DFT results

1. trigonal GeSn2C3 in P3m1, P = 4 GPa: r2SCAN N(E) within ~0.2 eV of EF 0.239 states/eV per atom
2. trigonal PdAgCuBi in P3m1: PBE N(E) within ~0.2 eV of EF 0.393 states/eV per atom
3. cubic Li2AuGe in F-43m, keeping the Li2AuSn lattice: WC N(E) within ~0.2 eV of EF 0.287 states/eV per atom, mean Fermi velocity ⟨vF⟩ 8.830 10⁵ m/s
4. CrSSe, two-dimensional crystal, keeping the VSSe lattice: PBE N(E) within ~0.2 eV of EF 0.811 states/eV per atom, DOS spin polarization near EF 84.89 %, highest spin moment of any atom 2.405 μB
5. orthorhombic YVO3 in Imma, -2% uniaxial strain parallel to [010]: PBE N(E) within ~0.2 eV of EF 0.544 states/eV per atom, DOS spin polarization near EF 99.89 %, highest spin moment of any atom 1.756 μB [experimental value: unstrained YVO3 (distorted perovskite, below 71 K, Pnma): ordered moment = 1.6 μB (for V, neutron scattering)]
6. rhombohedral SnSiGe2 in R3m, +0.8% uniaxial strain parallel to [0001]: revTPSS N(E) within ~0.2 eV of EF 0.054 states/eV per atom, strain energy per atom 0.600 meV atom⁻¹, tension-positive uniaxial stress 0.927 GPa
7. orthorhombic Ni2GeSi in Pmc2_1: LDA N(E) within ~0.2 eV of EF 0.278 states/eV per atom
8. orthorhombic TaTi3Si4 in Pmmm: r2SCAN N(E) within ~0.2 eV of EF 0.556 states/eV per atom
9. Ga2S2Te in I4/mmm: PBE+D3(BJ) N(E) within ~0.2 eV of EF 0.668 states/eV per atom
10. hexagonal TaWS4 in P-6m2, (0001) plane strained biaxially by +1.5%: PBE+D3(BJ) N(E) within ~0.2 eV of EF 0.394 states/eV per atom, strain energy per atom 6.755 meV atom⁻¹, direction-averaged in-plane stress σip (positive for tension) 4.050 GPa
11. Ru: LDA N(E) within ~0.2 eV of EF 0.771 states/eV per atom, mean Fermi velocity ⟨vF⟩ 6.749 10⁵ m/s
12. RuIr in P-6m2, +1% biaxial strain in the (10-10) plane: PBEsol N(E) within ~0.2 eV of EF 0.900 states/eV per atom, mean Fermi velocity ⟨vF⟩ 5.473 10⁵ m/s, strain energy per atom 6.417 meV atom⁻¹, direction-averaged in-plane stress σip (positive for tension) 7.344 GPa
13. cubic Sb in Pm-3m: PW91 (remark: doubtful) N(E) within ~0.2 eV of EF 0.472 states/eV per atom
14. trigonal Ga3PAsSb in P3m1, (0001) plane strained biaxially by +1.5%, remaining dimensions unchanged: LDA N(E) within ~0.2 eV of EF 0.032 states/eV per atom, strain energy per atom 5.425 meV atom⁻¹, direction-averaged in-plane stress σip (positive for tension) 2.394 GPa
15. monoclinic Ni2PAsSe6 in Cm: rev-vdW-DF2 N(E) within ~0.2 eV of EF 0.710 states/eV per atom
16. orthorhombic Nb3MoRu4 in Pmmm: LDA N(E) within ~0.2 eV of EF 1.145 states/eV per atom
17. tetragonal Ti2Ag in I4/mmm, (001) plane strained biaxially by +2%, remaining dimensions unchanged: r2SCAN N(E) within ~0.2 eV of EF 0.546 states/eV per atom, mean Fermi velocity ⟨vF⟩ 3.878 10⁵ m/s, strain energy per atom 9.795 meV atom⁻¹, direction-averaged in-plane stress σip (positive for tension) 4.599 GPa
18. hexagonal Cu2TeSe in P-6m2: PBE N(E) within ~0.2 eV of EF 0.568 states/eV per atom, mean Fermi velocity ⟨vF⟩ 6.180 10⁵ m/s
19. orthorhombic Ag3Pb3AuSb in Pmm2: PBE N(E) within ~0.2 eV of EF 0.349 states/eV per atom
20. monoclinic Ta5NbN3 in Cm, (001) plane strained biaxially by +2%: PBEsol N(E) within ~0.2 eV of EF 0.378 states/eV per atom
21. CoPd3Ni2 in Amm2: WC N(E) within ~0.2 eV of EF 1.456 states/eV per atom, DOS spin polarization near EF -77.99 %, highest spin moment of any atom 2.013 μB
22. hexagonal InGe in P6_3/mmc: vdW-DF-cx N(E) within ~0.2 eV of EF 0.469 states/eV per atom
23. rhombohedral RuCo3Si4 in R3, (0001) plane strained biaxially by +2%, remaining dimensions unchanged: PBEsol N(E) within ~0.2 eV of EF 0.614 states/eV per atom, DOS spin polarization near EF -49.87 %, highest spin moment of any atom 0.290 μB
24. orthorhombic VNb2WC4 in Pmm2, keeping the TaNb2WC4 lattice: LDA N(E) within ~0.2 eV of EF 0.735 states/eV per atom